| Formula | Symmetry | System | measured | Functional | Result |
|---|---|---|---|---|---|
| CoFeF6 | P-1 | - | - | r2SCAN+U | energy of formation -2.38 eV/atom |
| MgGeP2 (magnesium germanium phosphide) | P41212 | - | MgGeP2 (sphalerite, F-43m): band gap 2.0 eV | HSE06 | calculated band gap 1.84 eV |
| TiSI | Pmmn | double counting: following, kelvin: 600 | - | PBEsol+DMFT at 600 K | magnetic ions' share of the states at the poorer edge of the gap by DMFT, taken as 0 if there is no gap or a wide band sets it 0.0 % |
| CuUP2 | I4/mmm | - | - | PBE | volume 16.5 Å³/atom |
| Sn2Rb2IF5 | Cm | - | - | HSE06 | energy of formation -2.29 eV/atom |
| Ta2CN | R3m | - | - | r2SCAN | shear modulus 174.6 GPa; Young's modulus 446 GPa |
| K2Hg3Te4 | Ibam | - | - | HSE06 | calculated least direct gap 1.91 eV |
| Ag3SrRa2Sb3 | P6322 | element: Sr | - | PBEsol, harmonic | lowest optical phonon at Γ (negative if imaginary) by PBEsol 39 cm⁻¹; highest phonon at Γ without the LO shift by PBEsol 165 cm⁻¹; lowest phonon among the waves that double the cell (negative if imaginary) by PBEsol 30 cm⁻¹; most imaginary phonon (negative, or 0 if there is none) by PBEsol 0 cm⁻¹; top of the phonon spectrum by PBEsol 165 cm⁻¹; mean phonon frequency by PBEsol 87 cm⁻¹ |
| NaSi (sodium silicide) | P-43n | - | - | r2SCAN | density 1.80 g/cm³; cohesive energy 2.94 eV/atom |
| EuSi2 | P-3m1 | - | - | r2SCAN | largest atomic moment 6.75 μB; magnetisation 0.00 T; size of the spin polarisation at Fermi level 0.0 %; lead of parallel spins over the best other order -20 meV per magnetic atom |
| SnAgSc | Ima2 | - | volume 20.96 Å³/atom (293 K, diffraction) | r2SCAN | volume 21.3 Å³/atom |
| Mo2Mn3Sr3O12 | P1 | - | - | r2SCAN+U | largest atomic moment 4.21 μB; magnetisation 0.00 T; lead of parallel spins over the best other order -12 meV per magnetic atom |
| Mn2O3 | R-3 | - | Mn2O3 (Pbca): ordered moment 3.3 μB (for Mn, 2 K, neutron powder diffraction) | r2SCAN+U | largest atomic moment 3.46 μB; magnetisation 1.76 T; size of the spin polarisation at Fermi level 100 %; lead of parallel spins over the best other order 20 meV per magnetic atom |
| AlSb2Se2Br5 | P-1 | - | - | r2SCAN+D4 | volume 33.4 Å³/atom |
| K2GeO2F2 | I4/mmm | - | - | HSE06 | calculated band gap 2.36 eV |
| Al2AcGe2 | P-3m1 | - | - | r2SCAN | energy of formation -0.50 eV/atom |
| Mn2Sr3As2Te2 | R-3m | - | - | r2SCAN | net moment 0.00 μB/atom |
| CsP2O4N | Pmn21 | - | - | r2SCAN | calculated band gap 5.39 eV |
| Ga4As2O9 | P321 | - | - | r2SCAN+rVV10 | volume 12.0 Å³/atom |
| FeReTi2 | Fm-3m | - | - | PBE | calculated band gap 0.00 eV |
| GaFe2Mn2N5 | C2 | - | - | r2SCAN | density 5.44 g/cm³; energy above competing phases 96 meV/atom; cohesive energy 4.58 eV/atom; states at Fermi level 0.41 per eV per atom |
| MoSCl3 | C2/c | - | - | r2SCAN+D4 | energy of formation -1.04 eV/atom |
| AgIrP2O8 | P-1 | - | - | HSE06 | largest atomic moment 0.53 μB; magnetisation 0.00 T; lead of parallel spins over the best other order -16 meV per magnetic atom |
| HfO2 (hafnium oxide) | P-62m | compare: structure | - | RPBE against the same structure | energy in RPBE above the lower structure in its try's report 208 meV per atom |